Computed values

Q: What does a learned potential, on a structure that the potential relaxed and DFT didn't give for SrPt2P4 [I4/mmm, No. 139]?
A: The mean atomic volume of the structure optimised with a machine-learned potential and not with DFT is 19.06 Å3/atom, the MLFF formation energy E_form of the MLFF-optimised structure without DFT re-optimisation is -0.604 eV per atom and the MLIP energy above competing phases (MLIP-relaxed structure, no DFT relaxation) is 300 meV/atom.

Q: What does a learned potential, on a structure that the potential relaxed and DFT didn't give for YBe2C [I4_1/amd, No. 141]?
A: The mean atomic volume of the structure optimised with a machine-learned potential and not with DFT is 14.35 Å3/atom, the MLFF formation energy E_form of the MLFF-optimised structure without DFT re-optimisation is -0.140 eV per atom and the MLIP energy above competing phases (MLIP-relaxed structure, no DFT relaxation) is 195 meV/atom.

Q: What does a learned potential, on a structure that the potential relaxed and DFT didn't give for Li2SO4 [P42/mbc]?
A: The mean atomic volume of the structure optimised with a machine-learned potential and not with DFT is 11.78 Å3/atom, the MLFF formation energy E_form of the MLFF-optimised structure without DFT re-optimisation is -2.124 eV per atom and the MLIP energy above competing phases (MLIP-relaxed structure, no DFT relaxation) is 44 meV/atom.
As measured, Li2SO4 (II, P21/c) has a formation enthalpy of -1434.4 kJ/mol. As measured, Li2SO4 (P21/c) has a volume of 11.70 Å³/atom (diffraction).

Task: estimate the a learned potential, on a structure that the potential relaxed and DFT didn't result for boron oxide (B2O3) [Cc, No. 9].
Answer: mean atomic volume of the structure optimised with a machine-learned potential and not with DFT 11.36 Å3/atom, MLFF formation energy E_form of the MLFF-optimised structure without DFT re-optimisation -2.644 eV per atom and MLIP energy above competing phases (MLIP-relaxed structure, no DFT relaxation) 43 meV/atom
Experiment gives B2O3 (P3121) a volume of 9.05 Å³/atom (diffraction). Experiment gives B2O3 (α (hexagonal), P3121) a formation enthalpy of -2.6383 eV/atom (single crystal).

Task: estimate the a learned potential, on a structure that the potential relaxed and DFT didn't result for NaMgPtH6 [F-43m, No. 216].
Answer: mean atomic volume of the structure optimised with a machine-learned potential and not with DFT 8.62 Å3/atom, MLFF formation energy E_form of the MLFF-optimised structure without DFT re-optimisation -0.171 eV per atom and MLIP energy above competing phases (MLIP-relaxed structure, no DFT relaxation) 148 meV/atom

Task: estimate the a learned potential, on a structure that the potential relaxed and DFT didn't result for Sc2Hf3Si3 [P6_3/mcm, No. 193].
Answer: mean atomic volume of the structure optimised with a machine-learned potential and not with DFT 18.35 Å3/atom, MLFF formation energy E_form of the MLFF-optimised structure without DFT re-optimisation -0.778 eV per atom and MLIP energy above competing phases (MLIP-relaxed structure, no DFT relaxation) 24 meV/atom

Q: What does a learned potential, on a structure that the potential relaxed and DFT didn't give for strontium disulfate (SrS2O7) [P1, No. 1]?
A: The mean atomic volume of the structure optimised with a machine-learned potential and not with DFT is 14.80 Å3/atom, the MLFF formation energy E_form of the MLFF-optimised structure without DFT re-optimisation is -2.028 eV per atom and the MLIP energy above competing phases (MLIP-relaxed structure, no DFT relaxation) is 25 meV/atom.

Task: estimate the a learned potential, on a structure that the potential relaxed and DFT didn't result for Li2Sb [P6/mmm, No. 191].
Answer: mean atomic volume of the structure optimised with a machine-learned potential and not with DFT 18.70 Å3/atom, MLFF formation energy E_form of the MLFF-optimised structure without DFT re-optimisation -0.556 eV per atom and MLIP energy above competing phases (MLIP-relaxed structure, no DFT relaxation) 110 meV/atom
In the lab, Li2Sb (P-62c) shows a volume of 19.83 Å³/atom (diffraction).

Task: estimate the a learned potential, on a structure that the potential relaxed and DFT didn't result for CsSn2B3O9 [R-3c].
Answer: mean atomic volume of the structure optimised with a machine-learned potential and not with DFT 13.20 Å3/atom, MLFF formation energy E_form of the MLFF-optimised structure without DFT re-optimisation -2.292 eV per atom and MLIP energy above competing phases (MLIP-relaxed structure, no DFT relaxation) 139 meV/atom

Q: What does a learned potential, on a structure that the potential relaxed and DFT didn't give for K3Be4P5O18 [P2/c]?
A: The mean atomic volume of the structure optimised with a machine-learned potential and not with DFT is 14.27 Å3/atom, the MLFF formation energy E_form of the MLFF-optimised structure without DFT re-optimisation is -2.744 eV per atom and the MLIP energy above competing phases (MLIP-relaxed structure, no DFT relaxation) is 51 meV/atom.

Q: What does a learned potential, on a structure that the potential relaxed and DFT didn't give for NaMgBi [P6_3mc, No. 186]?
A: The mean atomic volume of the structure optimised with a machine-learned potential and not with DFT is 27.18 Å3/atom, the MLFF formation energy E_form of the MLFF-optimised structure without DFT re-optimisation is -0.473 eV per atom and the MLIP energy above competing phases (MLIP-relaxed structure, no DFT relaxation) is 33 meV/atom.

Task: estimate the a learned potential, on a structure that the potential relaxed and DFT didn't result for BaTl3Sb4 [Im-3m].
Answer: mean atomic volume of the structure optimised with a machine-learned potential and not with DFT 29.28 Å3/atom, MLFF formation energy E_form of the MLFF-optimised structure without DFT re-optimisation -0.112 eV per atom and MLIP energy above competing phases (MLIP-relaxed structure, no DFT relaxation) 224 meV/atom

Task: estimate the a learned potential, on a structure that the potential relaxed and DFT didn't result for KTi2CO2 [P-3m1, No. 164].
Answer: mean atomic volume of the structure optimised with a machine-learned potential and not with DFT 11.40 Å3/atom, MLFF formation energy E_form of the MLFF-optimised structure without DFT re-optimisation -2.072 eV per atom and MLIP energy above competing phases (MLIP-relaxed structure, no DFT relaxation) 48 meV/atom

Q: What does a learned potential, on a structure that the potential relaxed and DFT didn't give for NbGeB [Cmcm]?
A: The mean atomic volume of the structure optimised with a machine-learned potential and not with DFT is 12.42 Å3/atom, the MLFF formation energy E_form of the MLFF-optimised structure without DFT re-optimisation is -0.456 eV per atom and the MLIP energy above competing phases (MLIP-relaxed structure, no DFT relaxation) is 131 meV/atom.

Q: What does a learned potential, on a structure that the potential relaxed and DFT didn't give for SnOs2Se3 [P21]?
A: The mean atomic volume of the structure optimised with a machine-learned potential and not with DFT is 19.01 Å3/atom, the MLFF formation energy E_form of the MLFF-optimised structure without DFT re-optimisation is -0.117 eV per atom and the MLIP energy above competing phases (MLIP-relaxed structure, no DFT relaxation) is 211 meV/atom.

Q: What does a learned potential, on a structure that the potential relaxed and DFT didn't give for Li2CuBeP2 [P-4m2]?
A: The mean atomic volume of the structure optimised with a machine-learned potential and not with DFT is 13.35 Å3/atom, the MLFF formation energy E_form of the MLFF-optimised structure without DFT re-optimisation is -0.514 eV per atom and the MLIP energy above competing phases (MLIP-relaxed structure, no DFT relaxation) is 59 meV/atom.

Task: estimate the a learned potential, on a structure that the potential relaxed and DFT didn't result for SrPt2Tl4 [P42/mnm].
Answer: mean atomic volume of the structure optimised with a machine-learned potential and not with DFT 23.89 Å3/atom, MLFF formation energy E_form of the MLFF-optimised structure without DFT re-optimisation -0.250 eV per atom and MLIP energy above competing phases (MLIP-relaxed structure, no DFT relaxation) 102 meV/atom

Task: estimate the a learned potential, on a structure that the potential relaxed and DFT didn't result for NH6Ga [R3m, No. 160].
Answer: mean atomic volume of the structure optimised with a machine-learned potential and not with DFT 9.77 Å3/atom, MLFF formation energy E_form of the MLFF-optimised structure without DFT re-optimisation -0.136 eV per atom and MLIP energy above competing phases (MLIP-relaxed structure, no DFT relaxation) 45 meV/atom

Q: What does a learned potential, on a structure that the potential relaxed and DFT didn't give for RhCuCd2In [P3m1, No. 156]?
A: The mean atomic volume of the structure optimised with a machine-learned potential and not with DFT is 18.39 Å3/atom, the MLFF formation energy E_form of the MLFF-optimised structure without DFT re-optimisation is -0.137 eV per atom and the MLIP energy above competing phases (MLIP-relaxed structure, no DFT relaxation) is 102 meV/atom.

Task: estimate the a learned potential, on a structure that the potential relaxed and DFT didn't result for CsTa2NTe2 [P4/mmm, No. 123].
Answer: mean atomic volume of the structure optimised with a machine-learned potential and not with DFT 25.05 Å3/atom, MLFF formation energy E_form of the MLFF-optimised structure without DFT re-optimisation -0.798 eV per atom and MLIP energy above competing phases (MLIP-relaxed structure, no DFT relaxation) 178 meV/atom

Task: estimate the a learned potential, on a structure that the potential relaxed and DFT didn't result for CsCuPdTe2 [Fmmm].
Answer: mean atomic volume of the structure optimised with a machine-learned potential and not with DFT 32.77 Å3/atom, MLFF formation energy E_form of the MLFF-optimised structure without DFT re-optimisation -0.509 eV per atom and MLIP energy above competing phases (MLIP-relaxed structure, no DFT relaxation) 127 meV/atom

Task: estimate the a learned potential, on a structure that the potential relaxed and DFT didn't result for Y2Pd2In [Cmmm].
Answer: mean atomic volume of the structure optimised with a machine-learned potential and not with DFT 21.95 Å3/atom, MLFF formation energy E_form of the MLFF-optimised structure without DFT re-optimisation -0.904 eV per atom and MLIP energy above competing phases (MLIP-relaxed structure, no DFT relaxation) 35 meV/atom

Task: estimate the a learned potential, on a structure that the potential relaxed and DFT didn't result for LiNiRuGe [Pnma].
Answer: mean atomic volume of the structure optimised with a machine-learned potential and not with DFT 11.85 Å3/atom, MLFF formation energy E_form of the MLFF-optimised structure without DFT re-optimisation -0.301 eV per atom and MLIP energy above competing phases (MLIP-relaxed structure, no DFT relaxation) 14 meV/atom

Q: What does a learned potential, on a structure that the potential relaxed and DFT didn't give for Na3BO3 [Fdd2]?
A: The mean atomic volume of the structure optimised with a machine-learned potential and not with DFT is 13.30 Å3/atom, the MLFF formation energy E_form of the MLFF-optimised structure without DFT re-optimisation is -2.135 eV per atom and the MLIP energy above competing phases (MLIP-relaxed structure, no DFT relaxation) is 95 meV/atom.
In experiments on Na3BO3 (P21/c), the volume is 12.18 Å³/atom (diffraction).

Q: What does a learned potential, on a structure that the potential relaxed and DFT didn't give for BaPd2H3 [R-3m, No. 166]?
A: The mean atomic volume of the structure optimised with a machine-learned potential and not with DFT is 15.17 Å3/atom, the MLFF formation energy E_form of the MLFF-optimised structure without DFT re-optimisation is -0.226 eV per atom and the MLIP energy above competing phases (MLIP-relaxed structure, no DFT relaxation) is 206 meV/atom.

Q: What does a learned potential, on a structure that the potential relaxed and DFT didn't give for Mg2BeAl2B10 [P6/mmm]?
A: The mean atomic volume of the structure optimised with a machine-learned potential and not with DFT is 8.54 Å3/atom, the MLFF formation energy E_form of the MLFF-optimised structure without DFT re-optimisation is -0.096 eV per atom and the MLIP energy above competing phases (MLIP-relaxed structure, no DFT relaxation) is 66 meV/atom.

Q: What does a learned potential, on a structure that the potential relaxed and DFT didn't give for ScZrGa [P63/mmc]?
A: The mean atomic volume of the structure optimised with a machine-learned potential and not with DFT is 19.90 Å3/atom, the MLFF formation energy E_form of the MLFF-optimised structure without DFT re-optimisation is -0.424 eV per atom and the MLIP energy above competing phases (MLIP-relaxed structure, no DFT relaxation) is 82 meV/atom.

Task: estimate the a learned potential, on a structure that the potential relaxed and DFT didn't result for Mg2CuTl [Fm-3m].
Answer: mean atomic volume of the structure optimised with a machine-learned potential and not with DFT 18.80 Å3/atom, MLFF formation energy E_form of the MLFF-optimised structure without DFT re-optimisation -0.020 eV per atom and MLIP energy above competing phases (MLIP-relaxed structure, no DFT relaxation) 85 meV/atom

Q: What does a learned potential, on a structure that the potential relaxed and DFT didn't give for PtIrTe2 [R3m, No. 160]?
A: The mean atomic volume of the structure optimised with a machine-learned potential and not with DFT is 22.13 Å3/atom, the MLFF formation energy E_form of the MLFF-optimised structure without DFT re-optimisation is -0.088 eV per atom and the MLIP energy above competing phases (MLIP-relaxed structure, no DFT relaxation) is 225 meV/atom.

Q: What does a learned potential, on a structure that the potential relaxed and DFT didn't give for Zr3NbBe3Si3 [Amm2, No. 38]?
A: The mean atomic volume of the structure optimised with a machine-learned potential and not with DFT is 14.76 Å3/atom, the MLFF formation energy E_form of the MLFF-optimised structure without DFT re-optimisation is -0.704 eV per atom and the MLIP energy above competing phases (MLIP-relaxed structure, no DFT relaxation) is 15 meV/atom.

Task: estimate the a learned potential, on a structure that the potential relaxed and DFT didn't result for Nd2Ti2O5Te2 [I4/mmm, No. 139].
Answer: mean atomic volume of the structure optimised with a machine-learned potential and not with DFT 18.14 Å3/atom, MLFF formation energy E_form of the MLFF-optimised structure without DFT re-optimisation -2.860 eV per atom and MLIP energy above competing phases (MLIP-relaxed structure, no DFT relaxation) 75 meV/atom

Task: estimate the a learned potential, on a structure that the potential relaxed and DFT didn't result for LaScS2 [R-3m, No. 166].
Answer: mean atomic volume of the structure optimised with a machine-learned potential and not with DFT 20.77 Å3/atom, MLFF formation energy E_form of the MLFF-optimised structure without DFT re-optimisation -2.224 eV per atom and MLIP energy above competing phases (MLIP-relaxed structure, no DFT relaxation) 31 meV/atom